r2SCAN+D3(BJ) gives H2HfS2 (C2/m, no. 12) (with the lattice vectors of HfH2Se2) an incompressibility of 13 GPa.

PET-OMAD-S (machine-learned potential) predicts that Hg2S5Zn3 (R3m, no. 160) has an incompressibility of 67 GPa.

PET-OMat-S (machine-learned potential) predicts that TiZrNbN2 (R3m) has an incompressibility of 213 GPa.

PET-OMat-S (machine-learned potential) gives Sr4Pt3P (Pmm2) an incompressibility of 47 GPa.

MACE-MPA-0 (machine-learned potential) predicts that Lu3PdNi2 (P4/mmm) has an incompressibility of 94 GPa.

HSE12 gives SrPb2Te3 (P-3m1) (on the lattice of SrSn2Te3) an incompressibility of 48 GPa.

PBEsol+D3 predicts that BrInSe (P6_3mc, no. 186) (remark: doubtful: the cell is unstable against strain in DFT) has an incompressibility of 33 GPa.

EAM (force field) gives AlTaW6 (R-3m, no. 166) an incompressibility of 245 GPa.

MACE-MPA-0+D3(BJ) (machine-learned potential) predicts that Pt3SSe5 (P31m) (remark: doubtful: it relaxed to a cell whose proportions differ from the given one's by over 8%) has an incompressibility of 69 GPa.

PET-MAD-S 1.6+D3(BJ) (machine-learned potential) gives Au2BaF12 (P-4m2, no. 115) an incompressibility of 18 GPa.

PET-OMat-S (machine-learned potential) gives CFe2SnW (P4/mmm, no. 123) an incompressibility of 162 GPa.

r2SCAN gives Mg5Sc3 (Cmmm, no. 65) an incompressibility of 49 GPa.

MACE-MPA-0 (machine-learned potential) predicts that Na2O (P4_2/mnm, no. 136) has an incompressibility of 32 GPa. Measurements on Na2O (Fm-3m) find a bulk modulus of 55.6 GPa (synchrotron powder X-ray diffraction in a diamond anvil cell).

PBEsol gives AsLiZn (P6_3mc, no. 186) an incompressibility of 63 GPa.

PBEsol+D3 gives F3KPb (Pm-3m, no. 221) an incompressibility of 51 GPa.

PBEsol predicts that Ag6Au2Sb (Immm, no. 71) has an incompressibility of 118 GPa.

PBEsol gives GaIr2Ti (I4/mmm, no. 139) an incompressibility of 255 GPa.

PET-OMat-S (machine-learned potential) predicts that Ca2NiN2 (C2/m) has an incompressibility of 74 GPa.

PBEsol predicts that MnSi2Zr2 (C2/m, no. 12) has an incompressibility of 166 GPa.

PBEsol gives Nb7Ta2 (C2/m, no. 12) (under an applied pressure of 2 GPa) an incompressibility of 195 GPa.

PET-MAD-S 1.6 (machine-learned potential) gives NSc2Sn (P6_3/mmc, no. 194) an incompressibility of 108 GPa.

MACE-MPA-0 (machine-learned potential) predicts that Hf8In (I4/mmm, no. 139) has an incompressibility of 113 GPa.

PBEsol gives GeSc4Se3 (Cmmm, no. 65) an incompressibility of 86 GPa.

r2SCAN predicts that AlCoNiTi (P4_222, no. 93) has an incompressibility of 185 GPa.